{"formula": "Ag", "xc": "GFN1-xTB (tight binding)", "longitudinal speed of sound in a polycrystal [km/s]": 3.884, "transverse speed of sound in a polycrystal [km/s]": 1.554, "elastic Debye temperature [K]": 196.7, "experimental value": "longitudinal speed of sound = 3.65 km/s (isotropic), transverse speed of sound = 1.61 km/s (isotropic), Debye temperature = 215 K (fcc)"}
{"formula": "Al2 Co1 Pt1", "sg": "Fm-3m, no. 225", "xc": "MACE-MPA-0 (machine-learned potential)", "longitudinal speed of sound in a polycrystal [km/s]": 4.976, "transverse speed of sound in a polycrystal [km/s]": 2.082, "elastic Debye temperature [K]": 297.4}
{"formula": "antifluorite Mg2Ge", "sg": "Fm-3m, no. 225", "xc": "AM05", "longitudinal speed of sound in a polycrystal [km/s]": 5.960, "transverse speed of sound in a polycrystal [km/s]": 3.740, "elastic Debye temperature [K]": 440.1, "experimental value": "Debye temperature = 363 K (300 K)"}
{"formula": "Hg1 S1", "sg": "F-43m, no. 216", "case": "on the lattice of HgSe", "xc": "MACE-MPA-0 (machine-learned potential)", "longitudinal speed of sound in a polycrystal [km/s]": 2.779, "transverse speed of sound in a polycrystal [km/s]": 1.638, "elastic Debye temperature [K]": 171.8, "experimental value": "unstrained Hg1 S1 (cinnabar, P3121): longitudinal speed of sound = 2.4 km/s, transverse speed of sound = 1.27 km/s; unstrained Hg1 S1 (phase not stated): Debye temperature = 152 K (calorimetric, extrapolated to 0 K)"}
{"formula": "epsilon-FeSi", "sg": "P213, no. 198", "xc": "GGA-PBEsol", "longitudinal speed of sound in a polycrystal [km/s]": 8.211, "transverse speed of sound in a polycrystal [km/s]": 4.786, "elastic Debye temperature [K]": 717.5, "experimental value": "Debye temperature = 680 K (B20, from elastic constants)"}
{"formula": "C1 Ga1 Sc3", "sg": "Pm-3m, no. 221", "xc": "PET-MAD-S 1.6 (machine-learned potential)", "longitudinal speed of sound in a polycrystal [km/s]": 7.521, "transverse speed of sound in a polycrystal [km/s]": 4.732, "elastic Debye temperature [K]": 595.1}
{"formula": "ordered Hf0.25Ti0.75C", "sg": "P-43m, no. 215", "xc": "PET-OMAD-S (machine-learned potential)", "longitudinal speed of sound in a polycrystal [km/s]": 6.276, "transverse speed of sound in a polycrystal [km/s]": 2.886, "elastic Debye temperature [K]": 406.3}
{"formula": "Ni", "xc": "EAM (force field)", "longitudinal speed of sound in a polycrystal [km/s]": 5.759, "transverse speed of sound in a polycrystal [km/s]": 3.109, "elastic Debye temperature [K]": 465.9, "experimental value": "longitudinal speed of sound = 5608 m/s (293 K, unmagnetized, soft), transverse speed of sound = 2.96 km/s (polycrystal, 293 K), Debye temperature = 390 K (fcc)"}
{"formula": "O4 Si1 Ti1", "sg": "F-43m, no. 216", "xc": "SevenNet-0 (machine-learned potential)", "longitudinal speed of sound in a polycrystal [km/s]": 9.002, "transverse speed of sound in a polycrystal [km/s]": 3.632, "elastic Debye temperature [K]": 444.6}
{"formula": "Bi1 Dy1 Pt1", "sg": "F-43m, no. 216", "xc": "MACE-MPA-0 (machine-learned potential)", "longitudinal speed of sound in a polycrystal [km/s]": 3.369, "transverse speed of sound in a polycrystal [km/s]": 1.699, "elastic Debye temperature [K]": 193.2}
{"formula": "NaCl-type SnS", "case": "on the lattice of PbS", "xc": "r²SCAN", "longitudinal speed of sound in a polycrystal [km/s]": 4.136, "transverse speed of sound in a polycrystal [km/s]": 2.487, "elastic Debye temperature [K]": 274.9, "experimental value": "unstrained SnS (Pnma): longitudinal speed of sound = 3715 m/s (ultrasonic pulse echo), transverse speed of sound = 1701 m/s (ultrasonic pulse echo); unstrained SnS (phase not stated): Debye temperature = 270 K (80 K)"}
{"formula": "Bi12 La1 Os4", "sg": "Im-3, no. 204", "xc": "PET-MAD-S 1.6 (machine-learned potential)", "longitudinal speed of sound in a polycrystal [km/s]": 3.350, "transverse speed of sound in a polycrystal [km/s]": 1.852, "elastic Debye temperature [K]": 204.6}
{"formula": "V2 W1", "sg": "Fd-3m, no. 227", "case": "on the lattice of TaV2", "xc": "PET-OMAD-S (machine-learned potential)", "longitudinal speed of sound in a polycrystal [km/s]": 5.072, "transverse speed of sound in a polycrystal [km/s]": 2.537, "elastic Debye temperature [K]": 346.7}
{"formula": "N1 Y1", "sg": "Fm-3m, no. 225", "case": "on the lattice of ScN", "xc": "GGA-PBE", "longitudinal speed of sound in a polycrystal [km/s]": 9.406, "transverse speed of sound in a polycrystal [km/s]": 5.073, "elastic Debye temperature [K]": 746.6}
{"formula": "Ba1 Se1", "sg": "Fm-3m, no. 225", "case": "on the lattice of BaTe", "xc": "PET-OMat-S (machine-learned potential)", "longitudinal speed of sound in a polycrystal [km/s]": 2.788, "transverse speed of sound in a polycrystal [km/s]": 1.810, "elastic Debye temperature [K]": 166.7}
{"formula": "As1 K2 O6 Ta1", "sg": "Fm-3m, no. 225", "xc": "PET-OMAD-S (machine-learned potential)", "longitudinal speed of sound in a polycrystal [km/s]": 7.666, "transverse speed of sound in a polycrystal [km/s]": 4.650, "elastic Debye temperature [K]": 677.3}
{"formula": "Al2 Co1 Fe1", "sg": "Fm-3m, no. 225", "xc": "EAM (force field)", "longitudinal speed of sound in a polycrystal [km/s]": 5.734, "transverse speed of sound in a polycrystal [km/s]": 2.723, "elastic Debye temperature [K]": 386.2}
{"formula": "SnGe", "sg": "Fm-3m", "xc": "PET-MAD-S 1.6 (machine-learned potential)", "longitudinal speed of sound in a polycrystal [km/s]": 3.592, "transverse speed of sound in a polycrystal [km/s]": 1.974, "elastic Debye temperature [K]": 227.3}
{"formula": "Os1 Ta2 W1", "sg": "Fm-3m, no. 225", "xc": "PET-OMat-S (machine-learned potential)", "longitudinal speed of sound in a polycrystal [km/s]": 4.855, "transverse speed of sound in a polycrystal [km/s]": 2.617, "elastic Debye temperature [K]": 341.1}
{"formula": "rock-salt ZnS", "xc": "GGA-PBEsol", "longitudinal speed of sound in a polycrystal [km/s]": 5.719, "transverse speed of sound in a polycrystal [km/s]": 3.141, "elastic Debye temperature [K]": 415.3, "experimental value": "ZnS (F-43m): longitudinal speed of sound = 5.398 km/s (295 K, Voigt-Reuss-Hill average of measured elastic constants), transverse speed of sound = 2.78 km/s (from the shear modulus and density); ZnS (cubic, F-43m): Debye temperature = 330 K"}
{"formula": "zinc-blende Si0.5Ge0.5", "xc": "PW91", "longitudinal speed of sound in a polycrystal [km/s]": 6.243, "transverse speed of sound in a polycrystal [km/s]": 3.807, "elastic Debye temperature [K]": 445.9}
{"formula": "GaP", "sg": "F-43m", "case": "on the lattice of InP", "xc": "GGA-PBE", "remark": "doubtful", "longitudinal speed of sound in a polycrystal [km/s]": 4.548, "transverse speed of sound in a polycrystal [km/s]": 3.217, "elastic Debye temperature [K]": 348.8, "experimental value": "unstrained GaP (zincblende, F-43m): Debye temperature = 468 K"}
{"formula": "Ag1 Cd1 Er1 Y1", "sg": "F-43m, no. 216", "xc": "PET-OMat-S (machine-learned potential)", "longitudinal speed of sound in a polycrystal [km/s]": 3.459, "transverse speed of sound in a polycrystal [km/s]": 1.811, "elastic Debye temperature [K]": 206.6}
{"formula": "inverse perovskite Ba3PbO", "sg": "Pm-3m, no. 221", "xc": "MACE-MPA-0 (machine-learned potential)", "longitudinal speed of sound in a polycrystal [km/s]": 3.145, "transverse speed of sound in a polycrystal [km/s]": 1.804, "elastic Debye temperature [K]": 184.4}